DFT results

crystal  symmetry  case  theory  remark  result  measured
Th4Ru7Sb6  Im-3m  -  r2SCAN+rVV10  -  formation energy from the elements -0.7 eV per atom  -
half-Heusler yttrium platinum antimonide  -  -  r2SCAN+rVV10  another defect is cheaper  lowest formation energy of an AB + BA antisite defect pair 5.61 eV  -
W2Ti2C3  C2/m, monoclinic  -  r2SCAN meta-GGA  -  modulus of rigidity (G) 166 GPa; Young modulus 410 GPa  -
Ge2SeS  Pmc2_1, orthorhombic  -  evGW0 from r2SCAN  -  Eg^dir (evGW₀) 1.79 eV  Ge2SeS (alloy, Pnma): smallest direct gap = 1.38 eV (polarised absorption and photoreflectance)
Ca2CdSe3  P3m1  -  r2SCAN+rVV10  -  Eb (hydrogenic donor) 67.5 meV; effective Bohr radius of a hydrogenic donor 14.6 Å; total (electronic + ionic) dielectric constant ε0 for screening of a point charge 7.3  -
Rb2Li2ZrSe4  C222  -  r2SCAN+rVV10  -  ρ_calc 3.73 g/cc; energy above the lowest-energy combination of other phases 32 meV per atom; cohesion energy 3.91 eV per atom  -
Ge2BSb  I-42d, tetragonal  -  r2SCAN meta-GGA  -  ρ_calc 5.72 g/cc; energy above the lowest-energy combination of other phases 183 meV per atom; cohesion energy 3.93 eV per atom  -
ZnBa3O4  R-3c, rhombohedral  -  HSE06 hybrid DFT  -  calculated minimum direct band gap 3.49 eV; ρ_calc 6.04 g/cc; energy above the lowest-energy combination of other phases 34 meV per atom  -
CaRuO3 (calcium ruthenium trioxide)  Pnma, orthorhombic  -  r2SCAN meta-GGA  -  ρ_calc 5.55 g/cc; energy above the lowest-energy combination of other phases -30 meV per atom; cohesion energy 5.45 eV per atom; electronic density of states at the Fermi level N(EF) 0.37 per eV per atom  -
SnTe (tin(II) telluride)  Cmcm, orthorhombic  -  optB86b-vdW  -  calculated energy gap 0.0 eV  SnTe (NaCl type, Fm-3m): band gap = 0.3 eV
NbRuSr2O6  P2_1/c, monoclinic  (0 0 1) slab  r2SCAN meta-GGA  -  specific surface energy 1.3 J m-2  -
Cd4TeS3  P-43m, cubic  (2 1 0) slab  r2SCAN meta-GGA  perhaps lowered by a distortion  specific surface energy 0.5 J m-2  -
AgPd6Ta  P4/mmm, tetragonal  -  r2SCAN meta-GGA  -  cell volume per atom 15 A^3/atom  -
In8Ni7Nd4  Cmmm, orthorhombic  -  r2SCAN meta-GGA  -  compression modulus 92 GPa  -
Ba2PtAu  Amm2  -  r2SCAN meta-GGA  -  ρ_calc 8.78 g/cc; energy above the lowest-energy combination of other phases 14 meV per atom; cohesion energy 4.12 eV per atom; electronic density of states at the Fermi level N(EF) 0.54 per eV per atom  -
titania(B)  C2/m, monoclinic  -  r2SCAN meta-GGA  -  elongation of the Wulff shape 1.38; degree of flatness of the equilibrium particle shape 1.126; fraction of the Wulff shape covered by the predominant {hkl} family 36 %; area-weighted mean surface energy from the Wulff construction 0.78 J m-2; formation energy of a 5 nm nanoparticle -3.243 eV per atom; equilibrium morphology sphericity 0.86  TiO2 (rutile, P42/mnm): mean surface energy = 2.2 J/m² (calorimetry)